{"compound": "ordered BaSe0.5Te0.5", "space_group": "P4/mmm, no. 123", "method": "LDA", "average volume per atom [Å^3/atom]": 37.7}
{"compound": "TaNbSi3C5", "space_group": "P3m1", "system": "at 6 GPa", "method": "r2SCAN", "remark": "doubtful: the average over energy may be far from the value at the Fermi level itself, and can even change the other way", "electronic density of states near the Fermi level (within about 0.2 eV) [states/eV per atom]": 0.315}
{"compound": "TiO2 (titanium dioxide)", "space_group": "Pna21, no. 33", "system": "+2% uniaxial deformation along [010], cell otherwise fixed", "method": "HSE06", "theoretical smallest direct gap [eV]": 4.848, "experiment": "unstrained TiO2 (anatase, I41/amd): smallest direct gap 3.98 eV (experiment quoted from earlier work)"}
{"compound": "3R-gallium selenide", "method": "r2SCAN+D3(BJ)", "lowest zone-center optical phonon frequency (negative if imaginary) [1/cm]": 59.50}